{"compound": "SrInAl2As", "space_group": "P3m1", "method": "LAK", "remark": "doubtful: it includes the strain energy of another functional's geometry", "formation energy [eV per atom]": -0.26}
{"compound": "VTiSi", "space_group": "F-43m", "method": "PBEsol", "remark": "without LO-TO splitting", "highest zone-center phonon [cm⁻¹]": 324}
{"compound": "Ba2ZrTiO6", "space_group": "Fm-3m", "method": "MACE-MPA-0+D3(BJ) (machine-learned potential)", "energy relative to the Pmm2 structure [meV/atom]": -10.45}
{"compound": "Pb2HfTiO6", "space_group": "Pmm2", "method": "r²SCAN+rVV10", "remark": "doubtful", "hole mass (harmonic mean over directions) [m_e]": 0.533}
{"compound": "Ti2TaVC4", "space_group": "C2/m", "method": "LAK", "density of states within about 0.2 eV of the Fermi level [states/eV per atom]": 0.347}
{"compound": "Ti2ReMoS8", "space_group": "P3m1", "method": "r²SCAN", "theoretical band gap [eV]": 0.00}
{"compound": "rutile HfO2", "method": "MACE-MPA-0 (machine-learned potential)", "volume [Å³ per atom]": 12.7, "experimental value": "HfO2 (P21/c): volume = 11.53 Å³/atom (diffraction)"}
{"compound": "IrPtSi2", "space_group": "Pmn21", "method": "MACE-MPA-0 (machine-learned potential)", "shear modulus (Hill average) [GPa]": 88.93, "Young's modulus (Hill average) [GPa]": 234.2, "Poisson's ratio (Hill average)": 0.317, "longitudinal speed of sound in a polycrystal [km/s]": 5.175, "transverse speed of sound in a polycrystal [km/s]": 2.680, "elastic Debye temperature [K]": 363.2}